DFT results

DFT (PBEsol) gives TiVO4 [Cmmm] a N(E) within ~0.2 eV of E_F of 0.482 states/eV per atom, a spin polarization near E_F of 98.84 % and a max. atomic spin moment m_s of 0.853 μB.
PET-MAD-S 1.6 (machine-learned potential) predicts that a 2D sheet of Sn2Ge2Se5S3 (under an in-plane biaxial strain of +2.4%) has a strain energy E_s of 12.85 meV per atom and an average in-plane stress σ_2D (+ tensile, − compressive) of 2.109 N/m.
vdW-DF gives NiO [R-3m] ([1-100], [0001] shear strain component = +3.6%) a net spin moment of 0.00 μB per atom.
DFT (PBE) gives Cs4IrPtF12 [P-3m1] a net spin moment of 0.06 μB per atom.
DFT (PBE) predicts that BaCaLuAsO6 [F-43m] (remark: without LO-TO splitting) has a top zone-centre optical mode of 756 cm-1.
SevenNet-0 (machine-learned potential) predicts that ZnSiO3 [Ibam] (started as Ibam) has a mean atomic volume of 14.4 Å³/atom. Experiment gives ZnSiO3 (C2/c) a volume of 11.05 Å³/atom (diffraction).
PET-OMat-S (machine-learned potential) predicts that Ga3NPAs [P3m1] ((11-20) biaxial strain, ε = -2.4%) has a mean atomic volume of 18.1 Å³/atom.
PW91 predicts that YSn3 [Fm-3m] has a N(E) within ~0.2 eV of E_F of 0.734 states/eV per atom and an average Fermi velocity of 6.045 10⁵ m/s.
DFT-LDA gives Ge5STe4 [Cm] (+2.4% biaxial strain in the (001) plane, other dimensions held) a computed band gap E_g of 0.42 eV.
DFT-LDA predicts that CdMg2Bi2 [P-3m1] has a compression modulus of 45 GPa.
rVV10 predicts that Hf3VS8 [P-3m1] ((0001) biaxial strain, ε = -2%) has a max. atomic spin moment m_s of 1.024 μB, a strain energy E_s of 8.472 meV per atom and an average in-plane stress (tensile positive) of -3.311 GPa.
PBE0 gives Pb2Sn4S3Se3 [P2/m] ((001) biaxial strain, ε = +1.6%) (remark: doubtful: the step to a band edge, which was taken from another method's bands, may not hold here) a computed band gap E_g of 0.00 eV.
PBE+D3(BJ) gives simple cubic Sn a mean atomic volume of 29.0 Å³/atom. As measured, Sn (I41/amd) has a volume of 27.05 Å³/atom (diffraction).
r2SCAN meta-GGA predicts that Mg3Sb2 [P-3m1] (-2.25% biaxial strain in the (0001) plane) has a mean atomic volume of 25.3 Å³/atom. In the lab, unstrained Mg3Sb2 (P-3m1) shows a volume of 26.18 Å³/atom (diffraction).
AM05 gives YCrO3 [Pnma] (remark: not the ground state) a net spin moment of 0.60 μB per atom.
PET-OMAD-S (machine-learned potential) predicts that nickeline (NiAs) [P63/mmc] (remark: without LO-TO splitting) has a top zone-centre optical mode of 295 cm-1.
LDA+U gives CdO [P4/nmm] (remark: doubtful) a N(E) within ~0.4 eV of E_F of 0.134 states/eV per atom.
r2SCAN meta-GGA gives Hf2Rh [I4/mcm] (-1% biaxial strain in the (100) plane) a c-axis length of 5.606 Å, a calculated density of 13.24 g/cc, an average distance from each atom to its closest neighbor of 2.751 Å, a shortest center-to-vertex distance in the Rh coordination polyhedron of 2.751 Å, a largest Rh–ligand distance in the first coordination shell of 2.803 Å and a (100) out-of-plane strain of 1.472 %.
HSE06@PBE predicts that tetragonal BaO2 [I4/mmm] has a computed band gap E_g of 3.89 eV.
DFT (PBE) gives Pb2Hg2SeTe3 [Cm] a conduction-band effective mass of 0.10 m0.
PBE+D3(BJ) gives Re2S3Te [P3m1] a mean atomic volume of 18.5 Å³/atom.
PET-MAD-S 1.6 (machine-learned potential) gives cubic CsPbBr3 (-1.5% uniaxial deformation along [110]) a mean atomic volume of 41.7 Å³/atom. In the lab, unstrained CsPbBr3 (Pm-3m) shows a volume of 40.45 Å³/atom (diffraction).
r2SCAN+rVV10 gives a 2D sheet of CeTe3 a max. atomic spin moment m_s of 0.839 μB.
PET-OMat-S+D3(BJ) (machine-learned potential) gives Sr2InTaO6 [C2/m] (+2% biaxial strain in the (100) plane) a strain energy E_s of 9.590 meV per atom and an average in-plane stress (tensile positive) of 5.477 GPa.
GFN1-xTB (tight binding) predicts that AlGaPAs [Pmc21] (external pressure of 1 GPa) has a mean atomic volume of 21.9 Å³/atom.
DFT (PBE) predicts that HfMo2N3 [P-6m2] ((10-10) biaxial strain, ε = -1.5%) has a computed band gap E_g of 0.00 eV.
DFT-LDA predicts that Pb3Si5 [C222] has a mean atomic volume of 20.6 Å³/atom.
DFT (PBEsol) predicts that LaMnSi2 [Cmcm] has a net spin moment of 0.45 μB per atom. In the lab, it shows a saturation moment per atom of 0.45 μB (powder, 4.2 K, magnetisation extrapolated to infinite field).
r2SCAN meta-GGA predicts that ZrTi3O8 [C222] ([100], [010] shear strain component = +1.2%) (remark: doubtful: the cells may differ in a second way, such as a distortion that only some of them made, so their differences needn't come from the stated change) has a computed minimum direct energy gap of 2.663 eV.
SevenNet-0 (machine-learned potential) predicts that La2FeAlO6 [P4/mmm] has a mean atomic volume of 11.7 Å³/atom.
MACE-MPA-0 (machine-learned potential) predicts that ScTaSe2Te2 [P-6m2] (remark: doubtful: it includes the strain energy of another functional's geometry) has an enthalpy of formation of -0.73 eV/atom.
GLLB-SC gives red ZnP2 a computed band gap E_g of 2.39 eV. In experiments on it, the band gap is 2.14 eV (300 K, indirect absorption edge).